Computed values

With PBE0@PBE, we obtain for wurtzite ZnS in P6₃mc, #186 (+2% (0001) biaxial strain) a calculated lowest direct bandgap of 3.975 eV. Experiment gives unstrained ZnS (2H, P63mc) a band gap of 3.91 eV (2 K, gap at Gamma).

Calculations on a sheet of AlIn4GaTe6 with GGA-PBEsol yield a calculated lowest direct bandgap of 1.423 eV.

With HSE06@PBE, we obtain for wurtzite CdTe a calculated lowest direct bandgap of 1.498 eV. In the lab, CdTe (P63mc) shows a band gap of 1.47 eV (film, UV-Vis absorption).

With DFT-LDA, we obtain for CdBi₄Te₇ in P3̄m1, #164 a calculated lowest direct bandgap of 0.213 eV.

Calculations on RbBr in Fm3̄m, #225 (lattice fixed to that of KBr) with PBE0 yield a calculated lowest direct bandgap of 6.467 eV. Measurements on unstrained RbBr (NaCl structure, Fm-3m) find a band gap of 7.2 eV.

With GGA-PBEsol, we obtain for chalcopyrite BeSnAs₂ in I4̄2d, #122 (uniaxial [110] strain of +1%) a calculated lowest direct bandgap of 0.701 eV.

Calculations on fluorite CdF₂ in Fm3̄m, #225 (+1.6% (111) biaxial strain) with GW (G0W0@LDA) yield a calculated lowest direct bandgap of 6.246 eV. Experiment gives unstrained CdF2 (Fm-3m) a smallest direct gap of 8.7 eV.

With GW (G0W0@PBE), we obtain for NaNbN₂ in R3̄m, #166 a calculated lowest direct bandgap of 2.057 eV.

Calculations on Ta₂O₅ in Pbam, #55 (-2% (001) biaxial strain) with PBE0 yield a calculated lowest direct bandgap of 5.224 eV. In the lab, unstrained Ta2O5 (Amm2) shows a band gap of 4.0 eV (powder, diffuse reflectance).

Calculations on ferroelectric LiNbO₃ (+2.4% (112̄0) biaxial strain) with GW (G0W0@PBE) yield a calculated lowest direct bandgap of 4.992 eV. Measurements on unstrained LiNbO3 (R3c) find a smallest direct gap of 3.9 eV (single crystal, 298 K, direct transition).

With GLLB-SC, we obtain for HfS₂ in Fd3̄m, #227 a calculated lowest direct bandgap of 1.670 eV.

With DFT-LDA, we obtain for NbBr₄ in C2/m, #12 (+1.5% (100) biaxial strain) a calculated lowest direct bandgap of 0.735 eV.

With r²SCAN, we obtain for CdZnTe₂ in P3m1, #156 a calculated lowest direct bandgap of 1.222 eV.

Calculations on MgZrS₃ in P1, #1 with HSE yield a calculated lowest direct bandgap of 1.275 eV.

Calculations on HgPdO2 in Pmna with GGA-PBE (remark: doubtful: the gap is so narrow that the bands may be crossed or inverted) yield a calculated lowest direct bandgap of 0.101 eV.

Calculations on GeC₄Si₃ in P3m1, #156 (at 10 GPa) with revPBE yield a calculated lowest direct bandgap of 2.687 eV.